Calculated properties

AgCdGaS3 in Cm | derived from DFT (r2SCAN) | band gap of the r2SCAN run from which G0W0 starts: 0.89 eV
Co13Pt3 in Amm2 | r2SCAN | density: 11.96 g/cm³ | energy above competing phases: 72 meV/atom | cohesive energy: 4.92 eV/atom | states at Fermi level: 0.77 per eV per atom
zinc blende ZnSe | r2SCAN | formation energy: -0.85 eV per atom [measured: formation enthalpy -163.2 kJ/mol (298 K)]
Hf₄C₃ in No. 166 | r2SCAN | calculated band gap: 0.00 eV
ErCo2B2 in I4/mmm, (001) surface, no spin | r2SCAN | work function: 2.03 eV
Zn2In2O5 in R3m | G0W0 from HSE06 | least direct gap by G0W0 from HSE06: 3.21 eV | excess of the least direct gap over the band gap by G0W0 from HSE06: 0.00 eV
Li2HgSnSe4 in I-42m, (001) surface | r2SCAN | surface energy: 0.37 J/m²
MgS₂O₇ in No. 2 | r2SCAN | bulk modulus: 37 GPa
GaLiSi in No. 216 | r2SCAN | bulk modulus: 66 GPa
Sc₅Te₂ in No. 63, no spin | r2SCAN | shear modulus: 29.9 GPa | Young's modulus: 78.5 GPa
Li₂SiO₃ in No. 36 | r2SCAN | formation energy: -2.73 eV per atom [measured: formation enthalpy -1649.5 kJ/mol, or -2.8493 eV/atom (orthorhombic, 298.15 K)]
SnGaNi(111) slab in No. 216, no spin | r2SCAN | surface energy: 0.99 J/m²
Sc6Co2Ge in Immm | r2SCAN | net magnetic moment: 0.00 μB per atom
Be2GeSiN4 in Pc | r2SCAN | bulk modulus: 222 GPa
Ga₃Ta in No. 139 | r2SCAN | density: 10.41 g/cm³ | energy above competing phases: 6 meV/atom | cohesive energy: 4.30 eV/atom | states at Fermi level: 0.16 per eV per atom
MnGaAl in P4/nmm | r2SCAN | density: 5.64 g/cm³ | energy above competing phases: 51 meV/atom | cohesive energy: 3.40 eV/atom | states at Fermi level: 0.35 per eV per atom
BiIn₂P(110) slab in No. 122 | r2SCAN | ionization potential: 4.78 eV
Sb2TeSe2 in R-3m | r2SCAN+rVV10 | density: 6.07 g/cm³ | energy above competing phases: 47 meV/atom | cohesive energy: 2.89 eV/atom
MgCdSe2 in P-4m2 | r2SCAN+rVV10 | net magnetic moment: 0.00 μB per atom
Ca₂PN₃ in No. 64 | r2SCAN | net magnetic moment: 0.00 μB per atom
Mn3Fe2Si3 in P63/mcm, double counting: fixed, kelvin: 600 | r2SCAN+DMFT at 600 K with a fixed double counting, paramagnetic | paramagnet's gap by DMFT: 0.0 eV
Cr3Si-type V₃Ge, pH: 7 | a Pourbaix diagram (r2SCAN, with tabulated energies of ions and oxides) | driving force to decompose in water at pH 7 and 1.23 V: 6.73 eV per atom | share of its atoms other than O and H that dissolve or leave as gas at pH 7 and 1.23 V: 100 % | volume of the solids with oxygen that it turns into at pH 7 and 1.23 V, over its own: 0.0
Cd₃RhK in No. 65 | r2SCAN | density: 6.01 g/cm³ | energy above competing phases: 129 meV/atom | cohesive energy: 1.93 eV/atom | states at Fermi level: 0.53 per eV per atom
Y₂Si₂O₇(011) slab in No. 11 | r2SCAN | surface energy: 1.17 J/m²